Calculated properties

GaIn₂Zn₂Ge (P1), -1.6% isotropic strain within the (001) plane by DFT (PBEsol) → electronic density of states near the Fermi level (within about 0.2 eV) 0.330 states/eV per atom, strain energy 3.825 meV atom⁻¹, average in-plane normal stress (+ tensile, − compressive) -1.942 GPa
C15 HfW2 (Fd-3m) by DFT (PBEsol) → electronic density of states near the Fermi level (within about 0.2 eV) 0.416 states/eV per atom, G_VRH 99.51 GPa, isotropic Young's modulus in the Voigt–Reuss–Hill (VRH) scheme 261.7 GPa, c11 351.7 GPa, c12 178.2 GPa, c44 109.1 GPa
PuSi (Pm3̄m) by r2SCAN meta-GGA → electronic density of states near the Fermi level (within about 0.2 eV) 2.610 states/eV per atom, Fermi-surface average of vF 1.755 10⁵ m/s, spin polarization P close to the Fermi level 81.86 %, maximum site-projected spin moment 5.260 Bohr magnetons, total energy with respect to the Pnma structure 381.9 meV atom⁻¹
B2 GaCo, pressure: 15 GPa by HSE06 hybrid DFT → electronic density of states near the Fermi level (within about 0.2 eV) 0.250 states/eV per atom, Fermi-surface average of vF 4.067 10⁵ m/s
L1₂-ordered AgPt₃, uniaxial [111] strain of +1.5% by M11-L (remark: doubtful: the k-mesh, or the interpolation on it, may be too coarse) → electronic density of states near the Fermi level (within about 0.2 eV) 0.805 states/eV per atom
CoFe₃Si₄ (R3), +2.4% isotropic strain within the (0001) plane by HSE06 hybrid DFT → electronic density of states near the Fermi level (within about 0.2 eV) 0.180 states/eV per atom, spin polarization P close to the Fermi level 46.23 %, maximum site-projected spin moment 1.877 Bohr magnetons
Rh8Cu (I4/mmm) by DFT-LDA → electronic density of states near the Fermi level (within about 0.2 eV) 1.697 states/eV per atom
ordered Zr₀.₅Ti₀.₅Te₂ (P2/m) by r²SCAN+D3(BJ) (remark: doubtful: the average over energy may be far from the value at the Fermi level itself, and can even change the other way) → electronic density of states near the Fermi level (within about 0.2 eV) 0.302 states/eV per atom
IrHf₂ (I4/mcm) by vdW-DF2 → electronic density of states near the Fermi level (within about 0.2 eV) 0.905 states/eV per atom
HfZrVSe6 (R3), on the lattice of HfZrTaSe6 by r²SCAN+D3(BJ) → electronic density of states near the Fermi level (within about 0.2 eV) 0.352 states/eV per atom, spin polarization P close to the Fermi level 70.04 %, maximum site-projected spin moment 1.457 Bohr magnetons
Pd₃Mn₂Fe₂ (R3m) by HSE06 hybrid DFT (remark: not the ground state) → electronic density of states near the Fermi level (within about 0.2 eV) 0.390 states/eV per atom, spin polarization P close to the Fermi level -42.24 %, maximum site-projected spin moment 4.024 Bohr magnetons
Zn₂Co₂AgAu₂ (C2/m) by HSE06 hybrid DFT (remark: doubtful: it relaxed to a cell whose proportions differ from the given one's by over 8%) → electronic density of states near the Fermi level (within about 0.2 eV) 0.304 states/eV per atom, spin polarization P close to the Fermi level -18.35 %, maximum site-projected spin moment 2.010 Bohr magnetons
TiYGe (P4/nmm) by DFT (PBEsol) → electronic density of states near the Fermi level (within about 0.2 eV) 1.071 states/eV per atom, G_VRH 50.98 GPa, isotropic Young's modulus in the Voigt–Reuss–Hill (VRH) scheme 129.5 GPa, c11 144.4 GPa, c12 85.95 GPa, c13 55.02 GPa
Ni (Fm3̄m), uniaxial [111] strain of +0.75% by DFT (PBEsol) → electronic density of states near the Fermi level (within about 0.2 eV) 1.690 states/eV per atom, Fermi-surface average of vF 2.789 10⁵ m/s, spin polarization P close to the Fermi level -80.06 %, maximum site-projected spin moment 0.607 Bohr magnetons, strain energy 0.601 meV atom⁻¹, tension-positive uniaxial stress 2.602 GPa; vs expt.: unstrained Ni (Fm-3m): ordered moment 0.62 μB (for Ni, neutron scattering)
CoTaScSi₂ (C2/m) by r²SCAN+rVV10 → electronic density of states near the Fermi level (within about 0.2 eV) 0.602 states/eV per atom
Pt₂La₃N₃P₂ (I4/mmm), keeping the La₃Ni₂N₃P₂ lattice by HISS → electronic density of states near the Fermi level (within about 0.2 eV) 0.199 states/eV per atom
Sn₂TiTe₆ (R3̄) by HSE06+D3(BJ) → electronic density of states near the Fermi level (within about 0.2 eV) 0.506 states/eV per atom
SnCo₂Ti (P4/mmm) by mBEEF → electronic density of states near the Fermi level (within about 0.2 eV) 0.228 states/eV per atom, Fermi-surface average of vF 5.212 10⁵ m/s, spin polarization P close to the Fermi level 55.03 %, maximum site-projected spin moment 1.297 Bohr magnetons; vs expt.: SnCo2Ti (Fm-3m): ordered moment 1.03 μB (for Co, Moment per Co)
GaCuPd₂ (P4/mmm), -1.6% isotropic strain within the (001) plane by DFT (PBEsol) → electronic density of states near the Fermi level (within about 0.2 eV) 0.191 states/eV per atom, strain energy 4.160 meV atom⁻¹, average in-plane normal stress (+ tensile, − compressive) -3.050 GPa
WLuBa₂O₆ (P4/mmm), uniaxial [100] strain of -1% by MVS → electronic density of states near the Fermi level (within about 0.2 eV) 0.127 states/eV per atom
Ir3Pt2Al5 (P4/mmm), -2% biaxial strain in the (001) plane by OFR2 → electronic density of states near the Fermi level (within about 0.2 eV) 0.252 states/eV per atom, strain energy 9.444 meV atom⁻¹, average in-plane normal stress (+ tensile, − compressive) -5.591 GPa
Sn₆CoLa (P4/mmm) by r2SCAN meta-GGA → electronic density of states near the Fermi level (within about 0.2 eV) 0.778 states/eV per atom
V5Mo (P-3m1) by MS0 → electronic density of states near the Fermi level (within about 0.2 eV) 1.354 states/eV per atom
Pd3Al (Pm-3m) by DFT (PBEsol) → electronic density of states near the Fermi level (within about 0.2 eV) 0.808 states/eV per atom, Fermi-surface average of vF 3.507 10⁵ m/s